Compound; Space group; Case; Method; Remark; Result; measured
orthorhombic IrTi₃; Immm; -; PET-OMat-S (machine-learned potential); -; "modulus of rigidity (Hill average) 67.12 GPa; Young's modulus (Voigt–Reuss–Hill average) 175.4 GPa; Poisson's ratio (Voigt–Reuss–Hill average) 0.307; isotropic aggregate VP 5.221 km s⁻¹; polycrystalline shear wave velocity 2.756 km s⁻¹; θD from elastic constants 365.8 K"; IrTi3 (Pm-3n): Debye temperature 239 K (polycrystal, calorimetric, T³ term of the low-temperature heat capacity)
CaLaAl2Si2; P-3m1; -; r²SCAN; -; "cell parameter a 4.200 angstrom; unit cell dimension c 8.946 angstrom"; -
monoclinic Mo₂V₄SrBaO₁₆; C2/m; -; GGA-PBEsol; -; formation enthalpy -2.49 eV atom⁻¹; -
orthorhombic AlIn₂; Fddd; neutral native aluminum interstitial (Alᵢ), In-rich limit, 36-atom supercell; GGA-PBEsol; doubtful; E_form 0.10 eV; -
tetragonal Pd₄Nb; I4/m; -; SevenNet-l3i5 (machine-learned potential); without LO-TO splitting; highest-frequency Γ mode without LO–TO splitting 188 cm^-1; -
cubic MnAl (manganese aluminum); Pm3̄m; tin dopant on a manganese site (Sn_Mn), substituted fraction x = 1/16; GGA-PBEsol; doubtful; total magnetic moment per cell 25.39 Bohr magnetons; -
rhombohedral GaZnAu₆Ba₂; R3̄m; -; PET-MAD-S 1.6 (machine-learned potential); without LO-TO splitting; highest-frequency Γ mode without LO–TO splitting 258 cm^-1; -
InGa3P3As; Pm; neutral P-on-In antisite, 32-atom cell, from the pure elements; PET-OMat-S (machine-learned potential); -; E_form 2.02 eV; -
orthorhombic IrCa₂Sr(001); Cmcm; 4.6 Å thick layer; HSE; doubtful: it includes the strain energy of another functional's geometry; γ_surf 0.49 J m⁻²; -
tetragonal CrTa₄(100); I4/m; 7.2 Å thick layer; SevenNet-l3i5 (machine-learned potential); -; γ_surf 2.44 J m⁻²; -
1T-silicon ditelluride; -; cadmium dopant on a silicon site (Cd_Si), substituted fraction x = 1/9; r2SCAN+rVV10+SOC; doubtful; electronic density of states near the Fermi level (within about 0.4 eV) 0.385 states/eV per atom; -
BaMn2Bi2; I4/mmm; (101) surface, 8.6 Å film; GGA-PBEsol; not the ground state; vacuum work function 3.98 eV; -